{"compound": "Al2Pt", "space_group": "#139", "method": "rVV10", "near-Fermi-level density of states (DOS, window half-width ≈ 0.2 eV) [states/eV per atom]": 0.250, "⟨vF⟩ [10⁵ m/s]": 9.507}
{"compound": "CdGeN2", "space_group": "#160", "method": "LDA", "atomic volume [Å³ per atom]": 13.3}
{"compound": "stishovite (SiO2)", "system": "uniaxially strained by +1% along [110]", "method": "PBEsol", "mean ε_trans [%]": -0.091}
{"compound": "Pt2Al3", "space_group": "P-3m1", "method": "PBEsol", "atomic volume [Å³ per atom]": 15.9}
{"compound": "InAl2As2Sb", "space_group": "#119", "method": "PBEsol", "bulk elastic modulus [GPa]": 60}
{"compound": "AlB3N4", "space_group": "#215", "system": "+1.12% [110]/[001] shear strain", "method": "PBEsol", "average distance from each atom to its closest neighbor [angstrom]": 1.630, "shortest B–neighbor distance in the first coordination shell [angstrom]": 1.608, "longest B bond length in the first coordination shell [angstrom]": 1.625}
{"compound": "wurtzite ZnSe", "space_group": "P63mc", "system": "at 1 GPa", "method": "mBJ", "electron band mass [mₑ]": 0.20, "measured": "ZnSe (F-43m) at ambient pressure: electron mass = 0.14 m_e (298 K)"}
{"compound": "TlYTe2", "space_group": "#166", "method": "PBEsol", "remark": "doubtful: the gap is so narrow that the bands may be inverted", "hole eff. mass (directional harmonic avg.) [mₑ]": 0.177}
{"compound": "alpha-Zr", "space_group": "#194", "system": "uniaxially strained by +1.2% along [11-20]", "method": "PBEsol", "near-Fermi-level density of states (DOS, window half-width ≈ 0.2 eV) [states/eV per atom]": 1.022, "Drude plasma energy ħω_p averaged over directions [eV]": 4.151, "directionally averaged resistivity–mean free path product [10⁻¹⁶ Ω m²]": 12.59, "E_strain [meV/atom]": 0.835, "uniaxial tensile stress (negative in compression) [GPa]": 0.920}
{"compound": "Ag", "space_group": "#225", "method": "PBEsol", "⟨vF⟩ [10⁵ m/s]": 14.12, "Drude plasma energy ħω_p averaged over directions [eV]": 9.193, "directionally averaged resistivity–mean free path product [10⁻¹⁶ Ω m²]": 8.375, "measured": "plasma energy = 9.2 eV (optical constants)"}
{"compound": "hexagonal Na3P", "space_group": "P63/mmc", "system": "-1% biaxial strain in the (0001) plane", "method": "r2SCAN", "min. optical phonon freq. at Γ (imag. as negative) [1/cm]": 76.80}
{"compound": "Ta2RuAl5", "space_group": "#123", "method": "PBEsol", "near-Fermi-level density of states (DOS, window half-width ≈ 0.2 eV) [states/eV per atom]": 0.529, "arithmetic mean of the Voigt and Reuss shear moduli [GPa]": 79.38, "Young's modulus (Voigt–Reuss–Hill average) [GPa]": 203.5, "elastic stiffness coefficient c11 [GPa]": 228.6, "elastic stiffness coefficient c12 [GPa]": 150.2, "elastic stiffness coefficient c13 [GPa]": 100.1}
{"compound": "WZ InP", "method": "PBEsol", "electron band mass [mₑ]": 0.05, "measured": "InP (P63mc): electron mass = 0.078 m_e (nanostructure, along c, magneto-photoluminescence up to 29 T)"}
{"compound": "zinc-blende CdS", "space_group": "F-43m", "system": "+1.5% biaxial strain in the (001) plane", "method": "Stillinger-Weber (force field)", "atomic volume [Å³ per atom]": 25.3, "measured": "unstrained CdS (F-43m): volume = 24.81 Å³/atom (diffraction)"}
{"compound": "TlCd", "space_group": "#123", "method": "LDA", "atomic volume [Å³ per atom]": 23.7}
{"compound": "TiNbMo2", "space_group": "#10", "method": "PBEsol", "isotropic Poisson ratio (VRH)": 0.373, "polycrystalline P-wave velocity [km/s]": 5.710, "isotropic aggregate VS [km/s]": 2.565, "Debye temperature (elastic) [K]": 342.9}
{"compound": "InGa3Sb4", "space_group": "P-43m", "method": "PET-OMAD-S (machine-learned potential)", "polycrystalline P-wave velocity [km/s]": 3.794, "isotropic aggregate VS [km/s]": 2.104, "Debye temperature (elastic) [K]": 224.6}
{"compound": "rhombohedral Al4C3", "system": "+1% equibiaxial strain in (0001)", "method": "PBEsol on HSE06 bands+SOC", "one-third of the trace of the electron mobility tensor at 300 K [cm² V⁻¹ s⁻¹]": 171.7, "electron mobility (strain-plane average, 300 K) [cm² V⁻¹ s⁻¹]": 228.0, "μe at 300 K (⊥ strained plane) [cm² V⁻¹ s⁻¹]": 59.03, "directionally averaged hole mobility at 300 K [cm² V⁻¹ s⁻¹]": 22.07, "average μh in the strain plane at 300 K [cm² V⁻¹ s⁻¹]": 27.20, "out-of-plane hole mobility at 300 K (normal to the strain plane) [cm² V⁻¹ s⁻¹]": 11.82}
{"compound": "In2AlAs3", "space_group": "#156", "method": "r2SCAN", "atomic volume [Å³ per atom]": 26.5}
{"compound": "O3-NaScO2", "method": "HSE06", "theoretical lowest direct bandgap [eV]": 6.574}
{"compound": "B2 RhGa", "method": "PET-OMAD-S (machine-learned potential)", "remark": "without LO-TO splitting", "ω_max(Γ) [1/cm]": 190}
{"compound": "Ga-I", "system": "P = 20 GPa", "method": "PBE", "min. optical phonon freq. at Γ (imag. as negative) [1/cm]": 98.67}
{"compound": "Pt2In3", "space_group": "#164", "method": "PBEsol", "atomic volume [Å³ per atom]": 19.8}
{"compound": "LiCu2Ge", "space_group": "#225", "method": "PET-OMAD-S (machine-learned potential)", "remark": "without LO-TO splitting", "ω_max(Γ) [1/cm]": 405}
{"compound": "3R-CuGaO2", "method": "vdW-DF-cx", "theoretical band gap [eV]": 0.83, "measured": "band gap = 2.55 eV (powder, optical absorption)"}
{"compound": "VFeSb", "space_group": "#216", "method": "HSE06", "theoretical lowest direct bandgap [eV]": 2.104}
{"compound": "Ga3InN", "space_group": "Pm-3m", "method": "PBEsol", "atomic volume [Å³ per atom]": 16.7}
{"compound": "Hf2MoC2N", "space_group": "I4mm", "method": "PBEsol", "atomic volume [Å³ per atom]": 11.2}
{"compound": "NaNCO", "space_group": "#160", "system": "+2% (11-20) biaxial strain, out-of-plane dimension fixed", "method": "AM05", "theoretical band gap [eV]": 4.50}
{"compound": "zinc-blende GaP", "space_group": "F-43m", "system": "-1.6% biaxial strain in the (001) plane", "method": "GW (G0W0 from PBE)", "theoretical lowest direct bandgap [eV]": 2.882, "measured": "unstrained GaP (F-43m): smallest direct gap = 2.88 eV (0 K)"}
{"compound": "CuAl3", "space_group": "P4/mmm", "method": "PET-OMAD-S (machine-learned potential)", "remark": "without LO-TO splitting", "ω_max(Γ) [1/cm]": 283}
{"compound": "CaZn2Sb2", "space_group": "P-3m1", "system": "at 1.5 GPa", "method": "PBE", "near-Fermi-level density of states (DOS, window half-width ≈ 0.2 eV) [states/eV per atom]": 0.038}